First-principles data

r2SCAN meta-GGA predicts that ScZr₂Pt in Immm has a volume of 20.3 Å³/atom.
r2SCAN+U gives CaYV₂O₆ in P2₁ a volume of 11.0 Å³/atom.
r2SCAN meta-GGA predicts that AgNi5Se8 in F-43m has a volume of 18.8 Å³/atom.
r2SCAN meta-GGA predicts that Sc₇SnS₅ in Cmcm has a volume of 19.1 Å³/atom.
r2SCAN+rVV10 gives Rb(N2)(N3) in Pmmn a volume of 18.6 Å³/atom.
r2SCAN meta-GGA predicts that HfMnFe in Imma has a volume of 14.6 Å³/atom.
r2SCAN meta-GGA gives SrMgNiZn2 in Imm2 a volume of 20.3 Å³/atom.
r2SCAN+rVV10 predicts that Pr4As3 in I-43d has a volume of 26.6 Å³/atom.
r2SCAN meta-GGA predicts that La₄RuIn₂ in P2₁/m has a volume of 30.9 Å³/atom.
r2SCAN meta-GGA gives TmFe6Ga6 in Immm a volume of 14.1 Å³/atom.
r2SCAN meta-GGA predicts that SrErCuS₃ in Cmcm has a volume of 21.4 Å³/atom. Measurements on it find a volume of 21.42 Å³/atom (298 K, diffraction).
r2SCAN meta-GGA predicts that Ca₃Ce₂TiP₆ in C2/m has a volume of 22.9 Å³/atom.
r2SCAN meta-GGA predicts that LaNiRhGaSn in P4/nmm has a volume of 19.8 Å³/atom.
r2SCAN+U+rVV10 gives Cu₂AsCl₆ in C2/c a volume of 23.7 Å³/atom.
r2SCAN+U predicts that Rb3CeAc2O6 in C2/m has a volume of 20.6 Å³/atom.
r2SCAN+U gives LuCoO₃ perovskite a volume of 9.9 Å³/atom. Experiment gives it a volume of 10.01 Å³/atom (diffraction).